How well do first-principles methods describe pyrochlore Nd2Zr2O7?

Bulk modulus: calculated: DFT-r2SCAN 176 GPa; r2SCAN+rVV10 179 GPa | measured: 145 GPa (powder, high-pressure X-ray diffraction); 140 GPa (powder, high-pressure X-ray diffraction)
Thermal expansion at 300 K: calculated: PBEsol, quasi-harmonic to first order 12.2 10⁻⁶/K; DFT-r2SCAN 12.5 10⁻⁶/K; r2SCAN, quasi-harmonic to first order 11.2 10⁻⁶/K | measured: 9.6 10⁻⁶/K; 10.1 10⁻⁶/K (mean value)
Volume: calculated: DFT-PBE 14.17 Å³/atom; DFT (LDA) 13.38 Å³/atom; DFT-r2SCAN 13.96 Å³/atom; vdW-DF-cx 13.79 Å³/atom; RPBE 14.5 Å³/atom; rVV10 14.33 Å³/atom; r2SCANh 13.89 Å³/atom; HSEsol 13.56 Å³/atom; PBE0 13.87 Å³/atom; HSE06+D3 13.57 Å³/atom; SCAN 13.88 Å³/atom; DFT-HSE06 13.86 Å³/atom; B3LYP 14.25 Å³/atom; DFT-PBEsol 13.53 Å³/atom | measured: 13.86 Å³/atom (diffraction)
Lattice thermal conductivity at 300 K: calculated: Boltzmann equation in r2SCAN 1.62 W/(m K); DFT-r2SCAN 1.7 W/(m K) | measured: 1.6 W/(m K) (thermal conductivity)
Young's modulus: calculated: DFT-r2SCAN 240 GPa; r2SCAN+rVV10 243 GPa | measured: 219 GPa (powder); 162 GPa (293 K)
Debye temperature: calculated: DFT-PBEsol 523 K; r2SCAN+D4 535 K; r2SCAN+D3 535 K; PBE0 537 K; vdW-DF-cx 521 K; LAK 528 K; DFT-PBE 512 K; SCAN 536 K; DFT (LDA) 535 K; MS2 527 K; optB86b-vdW 520 K; DFT-HSE06 536 K; DFT-r2SCAN 532 K; HSEsol 545 K | measured: 514 K (pyrochlore, powder, calorimetric, heat capacity)